Simulation summary

When F2La in I4/mmm (spin-unpolarized) is calculated with DFT (r2SCAN), the formation energy is -3.77 eV atom⁻¹.

When SrGdMnFeO6 in P21 is calculated with r²SCAN+U, the formation energy is -2.69 eV atom⁻¹.

We ran r²SCAN+U on CoO4Sr2Zn in P2_1/c and found that its formation energy is -2.28 eV atom⁻¹.

We ran r²SCAN+rVV10 on wurtzite InSb in P6_3mc and found that its formation energy is -0.19 eV atom⁻¹. Measurements on InSb (F-43m) find a formation enthalpy of -30.5 kJ/mol.

When Cu2Ni3W in C2/m is calculated with DFT (r2SCAN), the formation energy is -0.03 eV atom⁻¹.

When CS5SrZr3 in Cmcm is calculated with DFT (r2SCAN), the formation energy is -1.70 eV atom⁻¹.

We ran r²SCAN+U on Cu6La7LuO21 in R-3 and found that its formation energy is -2.46 eV atom⁻¹.

When Se3Si2 in C2 is calculated with r²SCAN+rVV10, the formation energy is -0.42 eV atom⁻¹.

When B8VZr3 in P6/mmm is calculated with DFT (r2SCAN), the formation energy is -0.96 eV atom⁻¹.

When Sb4Sr5V in P-6m2 is calculated with DFT (r2SCAN), the formation energy is -0.84 eV atom⁻¹.

When Cr4S5Se in C2 is calculated with hybrid DFT (HSE06), the formation energy is -0.99 eV atom⁻¹.

We ran DFT (r2SCAN) on Cs3K2Al3TiF18 in Cm and found that its formation energy is -3.59 eV atom⁻¹.

We ran DFT (r2SCAN) on GeN6Ti2W in Cc and found that its formation energy is -0.89 eV atom⁻¹.

We ran DFT (r2SCAN) on AgZnAlO3 in Cm and found that its formation energy is -1.94 eV atom⁻¹.

We ran DFT (r2SCAN) on Co9MnSi2Tm5Zr in R3m and found that its formation energy is -0.35 eV atom⁻¹.

When Si3V2Zn in P4/mmm is calculated with DFT (r2SCAN), the formation energy is -0.32 eV atom⁻¹.

We ran r²SCAN+U on Mn2Sc2SiF6 in Fd-3m and found that its formation energy is -2.77 eV atom⁻¹.

We ran r²SCAN+rVV10 on FeLa2S4 in C2/m and found that its formation energy is -1.90 eV atom⁻¹.

When Co2HfSnO6 in P3 is calculated with r²SCAN+U+rVV10, the formation energy is -2.22 eV atom⁻¹.

We ran rev-vdW-DF2 on Ge2Se3 in R-3m and found that its formation energy is -0.20 eV atom⁻¹.

We ran DFT (r2SCAN) on W2Mo2CH2 in Pbam and found that its formation energy is -0.03 eV atom⁻¹.

When GeIrO4 in P2/c is calculated with DFT (r2SCAN), the formation energy is -1.25 eV atom⁻¹.

When Ni4O15Sr8 in P-4m2 is calculated with DFT (r2SCAN), the formation energy is -2.26 eV atom⁻¹.

We ran r²SCAN+rVV10 on CrHfNSe2 in P-3m1 and found that its formation energy is -1.37 eV atom⁻¹.